| Compound | Space group | Case | Functional | Remark | Result | measured |
|---|---|---|---|---|---|---|
| YAgZn2 | Fm-3m | - | PET-OMat-S (machine-learned potential) | without LO-TO splitting | highest Γ-point phonon frequency 188 cm⁻¹ | - |
| Al4NPSb2 | Pm | - | r²SCAN | - | ΔEf -0.4 eV atom⁻¹ | - |
| SrAgPtSi2 | I-4m2 | - | PBEsol | - | second-order elastic constant C33 171.7 GPa; second-order elastic constant C44 60.83 GPa; Drude plasma energy ħω_p averaged over directions 5.097 eV; ħω_p,ab 4.860 eV; c-axis unscreened plasma energy 5.541 eV; ρ0λ averaged over transport directions 13.04 10⁻¹⁶ Ω m² | - |
| Y2In2Se3S3 | Cm | - | r2SCAN+D3(BJ)-ATM | - | mh* (harmonic average over directions) 0.649 mₑ; excess enthalpy over a mechanical mixture of P3m1 YInSe3 and P3m1 YInS3 3.921 meV/atom | - |
| CaSbNO2 | Ima2 | - | r²SCAN | - | electron effective mass m* 0.43 mₑ | - |
| rock-salt ZrN | Fm-3m | -3% [111] uniaxial strain | r²SCAN | - | atomic volume 12 A^3/atom | unstrained ZrN (Fm-3m): volume 11.99 Å³/atom (diffraction) |
| CsHS | P21/m | - | PBEsol | - | average electronic part of the relative permittivity 2.985; direction-averaged n(0) 1.728 | - |
| La2Co5NiCu4 | Cmmm | - | PBEsol | - | atomic volume 14 A^3/atom | - |
| Rb2AgCuTe2 | P-6m2 | - | mBEEF | - | mh* (harmonic average over directions) 0.178 mₑ | - |
| Ba2GaTaO6 | Fm-3m | - | r²SCAN | - | ΔEf -3.0 eV atom⁻¹ | - |
| Al3GaS3Se3 | R3 | - | SevenNet-l3i5 (machine-learned potential) | - | ΔEf -0.8 eV atom⁻¹ | - |
| Ba2PbF6 | Immm | (010) biaxial strain, ε = +1.6% | r²SCAN | - | energy difference ΔE with respect to the unstrained lattice 3.025 meV/atom; avg. in-plane stress (+ = tension) 1.587 GPa | - |
| Ga2BP3 | P3m1 | - | revTPSS | doubtful: it includes the strain energy of another functional's geometry | ΔEf -0.2 eV atom⁻¹ | - |
| Gd3AlC | Pm-3m | (001) biaxial strain, ε = -1.2% | SevenNet-0 (machine-learned potential) | - | atomic volume 24 A^3/atom | - |
| Ga2Al3As5 | I-4m2 | - | r²SCAN | - | lattice constant a 4.016 Å; lattice parameter c 28.32 Å; mass density 4.326 g cm⁻³; mean nearest-neighbor separation 2.456 Å | - |
| GdCuOSe | P4/nmm | +0.75% [100] uniaxial strain | HSE06 | - | calculated band gap 2.3 eV | - |